First-principles data

We ran mTASK on SrV2O6 (strontium metavanadate) in C2/m (+0.8% biaxial strain in the (010) plane) and found that its calculated smallest direct gap is 3.489 eV.
When orthorhombic bismuth metasilicate in Cmc2_1 (+3.6% shear strain between [001] and [010]) is calculated with r²SCAN+rVV10, the calculated smallest direct gap is 3.209 eV.
When Cu2In4SbPSe4 in C222 is calculated with HSE06, the calculated smallest direct gap is 0.457 eV.
We ran LMBJ on AlBNP in Pmc2_1 (+1% biaxial strain in the (001) plane) and found that its calculated smallest direct gap is 1.727 eV.
We ran LDA on WTe2 (tungsten telluride) in R3m and found that its calculated smallest direct gap is 1.067 eV.
When AuAlTe2 in I-42d is calculated with revM06, the calculated smallest direct gap is 2.712 eV.
We ran TASK on ordered Rb0.25K0.75NaS in I4mm (+5.4% shear strain between [100] and [001]) and found that its calculated smallest direct gap is 5.482 eV.
We ran RS-DDH on cubic barium tin oxide and found that its calculated smallest direct gap is 3.490 eV. In experiments on it, the smallest direct gap is 3.5 eV (cubic perovskite, approximate).
We ran AM05 on ordered Mg0.75Cd0.25O in Cmmm (at 5 GPa) and found that its calculated smallest direct gap is 2.626 eV.
We ran MGGAC on hexagonal chromium disilicide (-1% biaxial strain in the (0001) plane) and found that its calculated smallest direct gap is 0.927 eV. Measurements on unstrained CrSi2 (P6222) find a smallest direct gap of 0.67 eV (optical absorption).
We ran DSH on Li2HgBr4 in P-42m and found that its calculated smallest direct gap is 4.816 eV.
When B2NP in I-42d (+1% uniaxial strain along [100]) is calculated with GFN1-xTB (tight binding), the calculated smallest direct gap is 2.831 eV.
We ran HSE06 on Cs2MgCl4 in I4/mmm (on the lattice of Cs2CdCl4) and found that its calculated smallest direct gap is 6.044 eV.
We ran LDA on zinc-blende magnesium telluride (+2% uniaxial strain along [110]) and found that its calculated smallest direct gap is 2.111 eV. When unstrained MgTe (F-43m) is measured, the band gap is 3.6 eV.
We ran HSE06 on Al2In2PAsSb2 in Fmm2 (+1% uniaxial strain along [100]) and found that its calculated smallest direct gap is 0.928 eV, its energy relative to the unstrained cell is 0.750 meV/atom and its uniaxial stress, positive in tension is 0.858 GPa.
When scheelite-type CaMoO4 in I41/a (+2% biaxial strain in the (001) plane) is calculated with MGGAC, the calculated smallest direct gap is 3.987 eV. Experimentally, unstrained CaMoO4 (I41/a) has a band gap of 3.87 eV (powder, optical band gap).
We ran HSE06 on ordered Si0.5Ge0.1Sn0.4 in I-4m2 (at 2 GPa) and found that its calculated smallest direct gap is 0.782 eV.
When ordered CdS0.4Te0.6 in Imm2 is calculated with r²SCANh, the calculated smallest direct gap is 1.276 eV.
We ran rev-vdW-DF2 on SnBr4 (tin tetrabromide) in P-43m and found that its calculated smallest direct gap is 1.544 eV.
We ran HSE06 on ordered Mg0.75Hg0.25O in R-3m and found that its calculated smallest direct gap is 2.573 eV.
We ran rMGGAC on VRhSn in F-43m (remark: doubtful: the run may have ended in a false, metastable or unconverged electronic or spin state) and found that its calculated smallest direct gap is 0.782 eV.
When Mg3BN3 (magnesium boron nitride) in P6_3/m (at 3 GPa) is calculated with vdW-DF2, the calculated smallest direct gap is 2.979 eV.
When Na2InSbIBr5 in P1 is calculated with HSE06, the calculated smallest direct gap is 2.367 eV.
When BaCdOSe in P6_3mc (on the lattice of BaCdOS) is calculated with HSE06, the calculated smallest direct gap is 2.815 eV.